tetragonal HfO$_{2}$, (100) surface plane, 3.6 Å thin film
functional: RPBE
E$_{vac}$ − E$_{VBM}$: 6.00 eV

TiP-type ZrAs, phosphorus dopant on an arsenic site (P$_{\mathrm{As}}$) (site 1 of 2), site fraction 1/16
functional: DFT-PBEsol
energy of substitution: -0.79 eV

YGaAl2O6 in R3
functional: DFT-PBEsol
D$_{calc}$: 5.113 g/cc
average nearest-neighbor distance ⟨d$_{NN}$⟩: 1.934 Å
length of lattice vector a: 5.106 Å
lattice constant c: 13.32 Å
mean bond length at the Ga site for 6-fold coordination: 1.997 Å
mean bond length at the Y site for 6-fold coordination: 2.283 Å

LiAuCu in Imma, orthorhombic, aluminum dopant on a lithium site (Al$_{\mathrm{Li}}$), Al doping level: 12.5%
functional: DFT-PBE
DOS within ~0.4 eV of E$_{F}$: 0.328 states/eV per atom

ordered ZrTe0.5S0.5Se, 2D sheet
functional: PET-MAD-S 1.6 (machine-learned potential)
remark: doubtful: the cell and its end members may not have kept one structure
ΔE$_{mix}$ vs. isostructural 2D ZrSSe and 2D ZrTeSe: -1.780 meV/atom

Ga$_{5}$PAs$_{2}$Sb$_{2}$ in Imm2, orthorhombic, (100) surface plane, 6.3 Å thin film
functional: DFT-r2SCAN
calculated smallest valence-to-conduction band gap at the same k-point: 0.755 eV

La2SeO6 in C2/c
functional: PBE+D3
remark: doubtful: it includes the strain energy of another functional's geometry
ΔE$_{f}$: -2.41 eV atom⁻¹

matlockite-type PbFBr, (100) surface plane, 4.1 Å thin film
functional: rev-vdW-DF2
E$_{vac}$ − E$_{VBM}$: 7.03 eV

GeCr$_{2}$SiTe$_{6}$ in R3, rhombohedral, two-dimensional structure, layer count 3
functional: PBE+D3(BJ)
conduction band minimum below the vacuum level: 4.58 eV

Cd$_{3}$ZnO$_{4}$ in C2/m, monoclinic, (010) surface plane, 4.9 Å thin film
functional: DFT-PBE
E$_{vac}$ − E$_{VBM}$: 4.92 eV

α-V2O5 in Pmmn, (010) surface, 11.6 Å film
functional: DFT (LDA)
surface energy: 0.86 J/m²

In$_{2}$SeS in Cm, monoclinic, two-dimensional structure, 1-layer slab
functional: PBE+D3(BJ)
remark: doubtful
conduction band minimum below the vacuum level: 4.43 eV

L21 Co$_{2}$FeAl, neutral antisite iron on the aluminum sublattice (Fe$_{\mathrm{Al}}$), 32 atoms/cell
functional: DFT-PBEsol
DOS within ~0.4 eV of E$_{F}$: 0.471 states/eV per atom
M$_{tot}$ per cell: 44.05 μB
highest spin magnetic moment among all atomic sites: 2.741 μB

HfSeTe in P3m1, sheet, 2 layers
functional: DFT-PBE
DOS within ~0.2 eV of E$_{F}$: 0.209 states/eV per atom

SiO$_{2}$ in Pna2$_{1}$, orthorhombic
functional: non-SCC DFTB (tight binding)
average volume per atom: 13.9 Å^3/atom
experiment: SiO2 (P3221): volume = 12.55 Å³/atom (diffraction)

TaNbO$_{5}$ in Pm, monoclinic, neutral niobium vacancy defect (Vac$_{\mathrm{Nb}}$), 28 atoms/cell
functional: DFT-PBE
remark: doubtful: the moment doesn't fit the electron count, so bands are partly filled on this k-mesh
M$_{tot}$ per cell: 0.616 μB
highest spin magnetic moment among all atomic sites: 0.409 μB

L10 PdPt
functional: DFT-PBEsol
DOS within ~0.2 eV of E$_{F}$: 1.854 states/eV per atom
mean Fermi speed: 3.343 10⁵ m/s

InAlPSb in R3m, rhombohedral, neutral antimony vacancy defect (Vac$_{\mathrm{Sb}}$), 28 atoms/cell
functional: DFT-PBE
average outward relaxation of the first-neighbor shell around the defect: -0.160 Å
maximum change in position of a host atom: 1.215 Å

SnSi5C6 in P3m1, P substituting for C (site 1 of 6), 1 in 18
functional: DFT-PBE
length of lattice vector a: 3.207 Å
lattice constant c: 15.86 Å
mean distance between the dopant and its 4 nearest neighbours: 2.210 Å
ΔV$_{atom}$/V$_{atom}$: 3.044 %

Zn$_{3}$S$_{2}$Se in Imm2, orthorhombic, (100) surface plane, 5.7 Å thin film
functional: DFT-PBEsol
remark: doubtful: it includes the strain energy of another functional's geometry
surface energy: 0.61 J/m²

TaSi2C3 in P3m1, neutral Ta-on-Si antisite (site 4 of 4), 48-atom cell
functional: DFT-r2SCAN
average outward relaxation of the first-neighbor shell around the defect: 0.114 Å
maximum change in position of a host atom: 0.129 Å

HfTa2Mo2WC6 in Pm
functional: SCAN
calculated energy band gap: 0.00 eV

CdSnPAs in R3m, (11-20) surface, 8.5 Å film
functional: DFT-PBEsol
average nearest-neighbor distance ⟨d$_{NN}$⟩: 2.547 Å
slab thickness between the outermost nuclei: 7.558 Å
shortest nearest-neighbor distance: 2.515 Å

MoN in P6$_{3}$/mmc, hexagonal, vanadium dopant on a molybdenum site (site 2 of 2), site fraction 1/16
functional: DFT (LDA)
DOS within ~0.4 eV of E$_{F}$: 0.420 states/eV per atom

HfTe$_{2}$ in Fd-3m, cubic, (001) surface plane, 8.4 Å thin film
functional: DFT-r2SCAN
conduction band minimum below the vacuum level: 4.94 eV

SnSi3 in P-6m2
functional: DFT-PBEsol
remark: doubtful: the k-mesh, or the interpolation on it, may be too coarse
DOS within ~0.4 eV of E$_{F}$: 0.092 states/eV per atom

CdSnSb2 in R3m
functional: PET-OMat-S (machine-learned potential)
average volume per atom: 36.4 Å^3/atom

Cs$_{2}$Au$_{2}$Br$_{3}$Cl$_{3}$ in Fmm2, orthorhombic, (110) surface plane, 12.0 Å thin film
functional: vdW-DF2
remark: doubtful: the k-mesh, or the interpolation on it, may be too coarse
conduction band minimum below the vacuum level: 5.75 eV

zincblende BeS
functional: DFT (LDA)
average volume per atom: 13.9 Å^3/atom

Ta$_{3}$NbN$_{4}$O$_{4}$ in P1, triclinic
functional: DFT-r2SCAN
average volume per atom: 13.5 Å^3/atom

InSn in I-4m2, tetragonal
functional: DFT (LDA)
DOS within ~0.4 eV of E$_{F}$: 0.533 states/eV per atom
frequency of the highest optical mode at Γ in the computed cell: 138.4 cm⁻¹

Sr$_{3}$CaSi$_{8}$ in C222, orthorhombic
functional: DFT-r2SCAN
remark: doubtful
DOS within ~0.4 eV of E$_{F}$: 0.269 states/eV per atom